Computed values

Within DFT (r2SCAN), Cu4ScY3 (Im-3m, #229) (-1% (111) biaxial strain) is found to have a density of states within about 0.2 eV of the Fermi level of 0.589 states/eV per atom, an energy relative to the unstrained cell of 1.769 meV/atom and a mean in-plane stress, positive in tension of -1.453 GPa. Within DFT (PBE), MoZrK2O6 (P4/mmm, #123) (external pressure of 8 GPa) is found to have a density of states within about 0.2 eV of the Fermi level of 0.117 states/eV per atom. Within DFT (PBEsol), TiTaGe2 (Pmm2) (+2.4% biaxial strain in the (001) plane) is found to have a density of states within about 0.2 eV of the Fermi level of 0.474 states/eV per atom, a mean Fermi velocity of 5.945 10⁵ m/s, an energy relative to the unstrained cell of 12.74 meV/atom and a mean in-plane stress, positive in tension of 5.519 GPa. Within DFT (PBEsol), C15 Mo2Hf is found to have a density of states within about 0.2 eV of the Fermi level of 0.522 states/eV per atom. Within DFT-LDA, D022 Al3Ta (ε_[001] = +1%, uniaxial) is found to have a density of states within about 0.2 eV of the Fermi level of 0.151 states/eV per atom, a mean Fermi velocity of 3.544 10⁵ m/s, an energy relative to the unstrained cell of 1.302 meV/atom and a uniaxial stress, positive in tension of 2.749 GPa. SnGe3 (R3m, #160) (+1% (11-20) biaxial strain) was studied in DFT-LDA, where its density of states within about 0.2 eV of the Fermi level equals 0.077 states/eV per atom. SnZrBa6O2 (P4/mmm, #123) was studied in DFT (r2SCAN), where its density of states within about 0.2 eV of the Fermi level equals 1.115 states/eV per atom. VMoS3Se (P3m1, #156) (+1.5% axial strain along [1-100] at fixed cross-section) was studied in PBE+D3(BJ), where its density of states within about 0.2 eV of the Fermi level equals 0.231 states/eV per atom, its spin polarisation near the Fermi level equals -36.48 %, its largest spin moment on one atom equals 0.746 μB, its energy relative to the unstrained cell equals 2.118 meV/atom and its uniaxial stress, positive in tension equals 2.783 GPa. HgHf2 (I4/mmm, #139) was studied in DFT (r2SCAN), where its density of states within about 0.2 eV of the Fermi level equals 0.687 states/eV per atom and its mean Fermi velocity equals 3.987 10⁵ m/s. Within DFT (PBE), Cu4Hf3Ge2 (P-62m, #189) (ε_[11-20] = +3.6%, uniaxial) is found to have a density of states within about 0.2 eV of the Fermi level of 0.372 states/eV per atom. MoNbSeTe3 (P3m1) was studied in rev-vdW-DF2, where its density of states within about 0.2 eV of the Fermi level equals 0.629 states/eV per atom. As measured, unstrained Nd2CuO4 (I4/mmm) has an ordered moment of 1.3 μB (for Nd, 0.4 K, neutron diffraction). Nd2CuO4 (I4/mmm) (+4.5% uniaxial strain along [100]) was studied in LDA (VWN), where its density of states within about 0.2 eV of the Fermi level equals 3.026 states/eV per atom, its spin polarisation near the Fermi level equals 97.46 % and its largest spin moment on one atom equals 2.841 μB. CaCdSn (P-62m) was studied in DFT (PBEsol), where its density of states within about 0.2 eV of the Fermi level equals 0.148 states/eV per atom. Mo3W (P2/m, #10) ((001) in-plane biaxial strain of +1.5%, no out-of-plane cell relaxation) was studied in DFT (PBEsol), where its density of states within about 0.2 eV of the Fermi level equals 0.589 states/eV per atom, its energy relative to the unstrained cell equals 13.39 meV/atom and its mean in-plane stress, positive in tension equals 9.280 GPa. Within DFT (PBEsol), marcasite-type CoSb2 is found to have a density of states within about 0.2 eV of the Fermi level of 0.312 states/eV per atom. Within DFT (r2SCAN), Ni6TaGeSi (P-6) (on the lattice of Pt6TaGeSi) is found to have a density of states within about 0.2 eV of the Fermi level of 0.466 states/eV per atom. Within rSCAN, Pd4Se (P-421c, #114) is found to have a density of states within about 0.2 eV of the Fermi level of 0.463 states/eV per atom. Within DFT (PBEsol), WInO3 (Pm-3m, #221) (remark: doubtful) is found to have a density of states within about 0.2 eV of the Fermi level of 0.240 states/eV per atom. Al2CuPt (P2/m, #10) was studied in DFT-LDA, where its density of states within about 0.2 eV of the Fermi level equals 0.324 states/eV per atom and its mean Fermi velocity equals 7.366 10⁵ m/s. Within DFT (PBE), SbAl2BN4 (Cm, #8) (external pressure of 5 GPa) is found to have a density of states within about 0.2 eV of the Fermi level of 0.118 states/eV per atom. SnAu5 (R32, #155) was studied in DFT-LDA, where its density of states within about 0.2 eV of the Fermi level equals 0.263 states/eV per atom. Ti2ZrVN4 (C2/m, #12) was studied in r2SCAN+D3(BJ), where its density of states within about 0.2 eV of the Fermi level equals 0.341 states/eV per atom, its spin polarisation near the Fermi level equals -17.71 % and its largest spin moment on one atom equals 1.618 μB. Within MS2, CaNi2Si2 (I4/mmm) is found to have a density of states within about 0.2 eV of the Fermi level of 0.571 states/eV per atom. ReMn5Pt2 (P4/mmm) was studied in DFT (PBE), where its density of states within about 0.2 eV of the Fermi level equals 0.783 states/eV per atom, its spin polarisation near the Fermi level equals -6.00 % and its largest spin moment on one atom equals 3.139 μB. Within WC, TiNbN2 (P4/mmm) (-2.4% biaxial strain in the (001) plane, other dimensions held) is found to have a density of states within about 0.2 eV of the Fermi level of 0.436 states/eV per atom, a mean Fermi velocity of 8.045 10⁵ m/s, an energy relative to the unstrained cell of 30.44 meV/atom and a mean in-plane stress, positive in tension of -21.80 GPa. Within r2SCAN+rVV10, HfTe2 (P-3m1, #164) (ε_[1-100] = -3%, uniaxial) is found to have a density of states within about 0.2 eV of the Fermi level of 0.184 states/eV per atom, a mean Fermi velocity of 4.447 10⁵ m/s, an energy relative to the unstrained cell of 7.116 meV/atom and a uniaxial stress, positive in tension of -2.459 GPa. Within DFT (PBEsol), a sheet of WSSe (on the lattice of PtSSe) (remark: doubtful) is found to have a density of states within about 0.2 eV of the Fermi level of 0.440 states/eV per atom. Within rev-vdW-DF2, ZrHfSe3Te (P3m1, #156) ((0001) in-plane biaxial strain of -1.5%, no out-of-plane cell relaxation) is found to have a density of states within about 0.2 eV of the Fermi level of 0.216 states/eV per atom. Within r2SCAN+rVV10, MoTiSe2Te2 (P3m1, #156) (remark: doubtful) is found to have a density of states within about 0.2 eV of the Fermi level of 0.183 states/eV per atom. TaTiCN (R3m, #160) (external pressure of 2 GPa) was studied in DFT-LDA, where its density of states within about 0.2 eV of the Fermi level equals 0.319 states/eV per atom and its mean Fermi velocity equals 6.980 10⁵ m/s. Within DFT (r2SCAN), MoSi2C3 (Imm2, #44) (ε_[100] = -1.5%, uniaxial) is found to have a density of states within about 0.2 eV of the Fermi level of 0.337 states/eV per atom. Within DFT (PBE), Ti2NbN3 (Immm) (+1.5% uniaxial strain along [100], other dimensions held) is found to have a density of states within about 0.2 eV of the Fermi level of 0.448 states/eV per atom, an energy relative to the unstrained cell of 3.190 meV/atom and a uniaxial stress, positive in tension of 7.033 GPa.